- MgFeO2 in R-3m: PBEsol unit cell dimension a 2.955 Å, c lattice constant 15.02 Å, calculated density 4.920 g/cc, average nearest-neighbor distance ⟨d_NN⟩ 2.098 Å, shortest Mg–neighbor distance in the first coordination shell 2.079 Å, longest Mg bond length in the first coordination shell 2.079 Å
- TaMoIr3Co3 in Amm2, -0.75% biaxial strain in the (010) plane: PBEsol volume 13.0 Å³/atom
- ordered Ge0.75Si0.25 in R-3m, +1% biaxial strain in the (0001) plane: PBEsol volume 22.4 Å³/atom
- strontium titanate (SrTiO3) in Amm2: PBEsol calculated density 5.145 g/cc, average nearest-neighbor distance ⟨d_NN⟩ 2.073 Å, unit cell dimension a 3.893 Å, length of lattice vector b 5.513 Å, c lattice constant 5.517 Å, average distance from the Sr site to its 12 nearest neighbors 2.756 Å; vs expt.: SrTiO3 (isometric, Pm-3m): density 5.13 g/cm³ (single crystal)
- wurtzite tin carbide in P63mc, started as wurtzite: r²SCAN+rVV10 energy relative to the P63mc phase -1.32 meV per atom
- gallium arsenide (GaAs): GFN1-xTB (tight binding) volume 24.1 Å³/atom; vs expt.: volume 22.59 Å³/atom (diffraction)
- HfZrSnO6 in P3m1, at 2.5 GPa: PBE electron band mass 0.69 m0
- Al7P6As in Cm: PET-MAD-S 1.6 (machine-learned potential) frequency of the lowest Γ-point optical mode (negative values denote imaginary frequencies) 91.94 cm^-1
- PdCo2Ni in P21/m, +2% biaxial strain in the (100) plane: EAM (force field) E_strain 7.520 meV per atom, average of the two in-plane principal stresses (tension taken as positive) 4.889 GPa
- arsenic triiodide (AsI3) in R-3, +2% uniaxial strain along [1-100], other dimensions held: r²SCAN+D3(BJ) electron band mass 0.78 m0
- Zr2CN in R-3m: LAK (remark: doubtful: it includes the strain energy of another functional's geometry) E_form -1.46 eV/atom
- CoAgSi2 in Pmc21, -1% biaxial strain in the (100) plane: PBEsol unit cell dimension a 3.400 Å, length of lattice vector b 6.032 Å, c lattice constant 5.322 Å, calculated density 6.785 g/cc, average nearest-neighbor distance ⟨d_NN⟩ 2.312 Å, shortest Co–neighbor distance in the first coordination shell 2.241 Å
- zinc blende gallium nitride, +2% biaxial strain in the (110) plane: GW (G₀W₀@PBEsol) calculated bandgap energy 2.51 eV; vs expt.: unstrained GaN (zincblende, F-43m): band gap 3.27 eV (direct)
- CuAu-ordered In0.5Ga0.5Sb in P-4m2: PBEsol energy relative to the C222 phase -78.14 meV per atom
- CrMoN2 in P-3m1: BLYP E_form -0.59 eV/atom
- BaCaTiSnO6 in I-4: r²SCAN+rVV10 (remark: doubtful: it includes the strain energy of another functional's geometry) E_form -3.02 eV/atom
- TiNi in P-6m2: SCAN near-Fermi-level density of states (DOS, window half-width ≈ 0.2 eV) 1.286 states/eV per atom, mean Fermi speed 2.226 10⁵ m/s
- ordered AlP0.5Sb0.5 in P3m1, -1% uniaxial strain along [11-20]: PBEsol (remark: doubtful: the gap is so narrow that the bands may be inverted) hole effective mass (harmonic mean over directions) 0.268 m0
- ordered In0.75Ga0.25Se in I-42m, +0.75% uniaxial strain along [001]: r2SCAN E_strain 0.301 meV per atom, longitudinal stress in uniaxial tension (+) or compression (−) 0.508 GPa
- cubic PbZrO3 in Pm-3m, at 4 GPa: PBEsol volume 13.9 Å³/atom; vs expt.: PbZrO3 (Pbam) at ambient pressure: volume 14.27 Å³/atom (100 K, diffraction)
- MgCo6Ge6 in P6/mmm, +2.4% uniaxial strain along [11-20]: PBEsol volume 12.8 Å³/atom; vs expt.: unstrained MgCo6Ge6 (P6/mmm): volume 13.27 Å³/atom (diffraction)
- ordered Ge0.3Si0.7 in Cm, -1% biaxial strain in the (100) plane: PET-MAD-S 1.6 (machine-learned potential) volume 20.6 Å³/atom
- ordered W0.875Mo0.125 in C2/m, +1.5% biaxial strain in the (001) plane, other dimensions held: GFN1-xTB (tight binding) E_strain 13.44 meV per atom, average of the two in-plane principal stresses (tension taken as positive) 7.802 GPa
- calcium tellurite (CaTeO3) in P21/m: BLYP electron band mass 1.04 m0